## Na2H2SSe (Pm)
SevenNet-l3i5 (machine-learned potential) results
remark: doubtful: it relaxed to a cell whose proportions differ from the given one's by over 8%
Voigt–Reuss–Hill shear modulus: 7.03 GPa
VRH-averaged elastic modulus E: 18.26 GPa
polycrystalline Poisson's ratio ν (Hill average): 0.298
longitudinal wave velocity of the polycrystalline aggregate: 3.275 km/s
polycrystalline shear wave velocity: 1.756 km/s
Debye temperature ΘD from the average sound velocity: 217.7 K

## LaMo₂Si₂C (No. 123)
PET-OMAD-S (machine-learned potential) results
compression modulus: 160 GPa

## Mo2GaC (P-6m2)
HSE06 results
formation enthalpy: -0.07 eV/atom

## SrCuAgGeS₃Se (No. 1), at p = 8 GPa
BEEF-vdW results
V/N: 20.0 Å3/atom

## Mn₂CoAl (No. 99)
SCAN results
total magnetic moment per atom: 1.93 Bohr magnetons per atom
measured: Mn2CoAl (F-43m): saturation moment per atom 0.4825 μB (polycrystal, spontaneous magnetisation from isotherms at 2 K up to 10 T)

## La3Al (I4/mmm)
PBEsol results
mean density of states in a window of roughly ±0.2 eV centred on EF: 1.237 states/eV per atom
average Fermi velocity: 3.874 10⁵ m/s
unscreened plasma energy averaged over polarisation directions: 4.541 eV
ab-plane unscreened plasma frequency: 4.710 eV
bulk resistivity × MFP, directional mean: 10.85 10⁻¹⁶ Ω m²
resistivity–mean free path product in the basal plane: 10.07 10⁻¹⁶ Ω m²

## ditungsten nitride (No. 194), (0001) in-plane biaxial strain of -0.8%
MS2 results
mean density of states in a window of roughly ±0.2 eV centred on EF: 0.571 states/eV per atom

## MgHfZnGa (No. 47)
r2SCAN results
mean density of states in a window of roughly ±0.2 eV centred on EF: 0.313 states/eV per atom
average Fermi velocity: 6.637 10⁵ m/s

## Mg₂NiAu (No. 225)
PET-OMat-S (machine-learned potential) results
formation enthalpy: -0.37 eV/atom

## W3VSe4Te4 (Pmm2)
PBEsol results
remark: doubtful: it includes the strain energy of another functional's geometry
formation enthalpy: -0.37 eV/atom

## MgSr2Zn (P4/mmm)
vdW-DF2 results
V/N: 34.4 Å3/atom

## TaMo₅Pt₂ (No. 115)
PBEsol results
compression modulus: 274 GPa